Ag2B (P42/mnm, no. 136) by SCAN => density of states within about 0.2 eV of the Fermi level 0.346 states/eV per atom
ilmenite-type lithium metaarsenate (R-3, no. 148), +1.6% (0001) biaxial strain by PET-OMAD-S (machine-learned potential) => volume 10.1 Å³/atom [experiment: unstrained LiAsO3 (R-3): volume = 9.48 Å³/atom (diffraction)]